{"compound": "Li2GeO3", "space_group": "Cmc21, no. 36", "method": "rVV10", "incompressibility [GPa]": 74}
{"compound": "Pd(IO3)2", "space_group": "Pbca, no. 61", "method": "DFT-PBE", "calculated VBM–CBM gap [eV]": 1.20}
{"compound": "rock-salt KBr", "space_group": "Fm-3m, no. 225", "method": "revTPSS", "longitudinal sound speed cl [km s⁻¹]": 2.95, "shear-wave speed [km s⁻¹]": 1.68, "θD [K]": 163, "measured": "longitudinal speed of sound = 3.08 km/s (at 298 K), transverse speed of sound = 1.696 km/s (rock salt, single crystal, 300 K, Hill average of single-crystal constants, ultrasonic pulse), Debye temperature = 171 K (calorimetric)"}
{"compound": "CsTmCdTe3", "space_group": "Cmcm, no. 63", "system": "at the r2SCAN+rVV10 geometry", "method": "LC-ωPBE", "remark": "4f levels left out", "calculated minimum direct band gap [eV]": 6.62, "measured": "band gap = 2.01 eV (orthorhombic)"}
{"compound": "tetragonal Na3SbS4", "method": "rVV10", "V/N [Å^3/atom]": 23.3, "measured": "volume = 23.39 Å³/atom (diffraction)"}
{"compound": "CsMnBr3", "space_group": "P63/mmc", "method": "LAK", "spin moment of manganese [Bohr magnetons]": 4.52, "measured": "ordered moment = 3.5 μB (CsNiCl3 type, for Mn, 4.5 K)"}
{"compound": "TlSe-type TlInSe2", "method": "optB86b-vdW", "heat of formation [eV per atom]": -0.52}
{"compound": "Tl2CdSnSe4", "space_group": "I-42m, no. 121", "method": "vdW-DF2", "cell length a [Å]": 8.510, "lattice constant c [Å]": 7.247, "measured": "a = 8.049, c = 6.857 Å (polycrystal, powder X-ray diffraction)"}
{"compound": "matlockite-type SrClF", "space_group": "P4/nmm, no. 129", "method": "r²SCAN+rVV10", "second-order elastic constant C33 [GPa]": 81.8, "second-order elastic constant C44 [GPa]": 31.6, "second-order elastic constant C66 [GPa]": 34.2, "measured": "C33 = 76.8 GPa (ultrasonic and Brillouin scattering), C44 = 28.7 GPa (ultrasonic and Brillouin scattering), C66 = 31.5 GPa (ultrasonic and Brillouin scattering)"}
{"compound": "rhodochrosite (MnCO3)", "space_group": "R-3c, no. 167", "method": "MS2", "spin moment of manganese [Bohr magnetons]": 4.23, "measured": "ordered moment = 5 μB (calcite, for Mn)"}
{"compound": "orthorhombic K3SbS4", "method": "SCAN", "remark": "without LO-TO splitting", "highest phonon wavenumber at q = 0 (without LO–TO splitting) [1/cm]": 373, "measured": "highest zone-centre phonon = 390 cm⁻¹ (powder, Raman)"}
{"compound": "rhombohedral Sb2Te3", "space_group": "R-3m, no. 166", "method": "DFT-PBEsol", "heat of formation [eV per atom]": -0.12, "measured": "formation enthalpy = -58.9 kJ/mol (at 298 K, by electromotive force measurements)"}
{"compound": "brunogeierite (Fe2GeO4)", "method": "PBE0", "remark": "in its own antiferromagnetic order", "magnetic moment per atom [Bohr magnetons per atom]": 0.00}
{"compound": "paramelaconite (Cu4O3)", "method": "LAK", "spin moment of copper [Bohr magnetons]": 0.63, "measured": "ordered moment = 0.46 μB (single crystal, for Cu, single-crystal neutron diffraction)"}
{"compound": "antifluorite K2Te", "method": "optB88-vdW", "calculated minimum direct band gap [eV]": 2.17}
{"compound": "ErPdBi", "space_group": "F-43m", "method": "r²SCAN+rVV10", "G (polycrystalline average) [GPa]": 44.6, "effective isotropic Young modulus Y [GPa]": 116, "Poisson's ratio of a randomly oriented polycrystal": 0.296, "second-order elastic constant C11 [GPa]": 149, "second-order elastic constant C12 [GPa]": 67.1, "second-order elastic constant C13 [GPa]": 67.1, "measured": "Young's modulus = 110 GPa (half-Heusler, polycrystal, spark plasma sintered, PEM)"}
{"compound": "LuNiC2", "space_group": "Amm2, no. 38", "method": "PBE+D3", "longitudinal sound speed cl [km s⁻¹]": 5.81, "shear-wave speed [km s⁻¹]": 3.38, "θD [K]": 493, "measured": "LuNiC2 (monoclinic CDW superstructure, Cm): Debye temperature = 500 K (single crystal, calorimetric, low temperature specific heat)"}
{"compound": "KAg11V4O16", "space_group": "Pbca, no. 61", "system": "r²SCAN-relaxed geometry", "method": "PBE0", "calculated VBM–CBM gap [eV]": 2.81}
{"compound": "HfRh", "space_group": "Pm-3m, no. 221", "method": "optB88-vdW", "V/N [Å^3/atom]": 17.3, "measured": "volume = 16.80 Å³/atom (diffraction)"}
{"compound": "ZnAs", "space_group": "Pbca", "method": "r²SCAN-L", "calculated VBM–CBM gap [eV]": 0.50, "measured": "band gap = 0.9 eV (diffuse reflectance)"}
{"compound": "Ba4Ge3S9Cl2", "space_group": "P63, no. 173", "method": "r²SCAN0", "calculated minimum direct band gap [eV]": 4.94, "measured": "band gap = 2.91 eV (hexagonal)"}
{"compound": "tetragonal CsPb2Br5", "space_group": "I4/mcm", "method": "r²SCAN, Reuss's bound, as under hydrostatic pressure", "incompressibility [GPa]": 13, "measured": "bulk modulus = 11.5 GPa (tetragonal layered, high-pressure diffraction)"}
{"compound": "zinc-blende InAs", "method": "vdW-DF-cx", "longitudinal sound speed cl [km s⁻¹]": 3.99, "shear-wave speed [km s⁻¹]": 2.14, "θD [K]": 231, "measured": "longitudinal speed of sound = 4.28 km/s, transverse speed of sound = 2.35 km/s, Debye temperature = 249 K (bulk value)"}
{"compound": "Pb2(VO)3(SeO3)5", "space_group": "Pnma, no. 62", "method": "HSE06+D3", "remark": "in its own antiferromagnetic order", "magnetic moment per atom [Bohr magnetons per atom]": 0.00}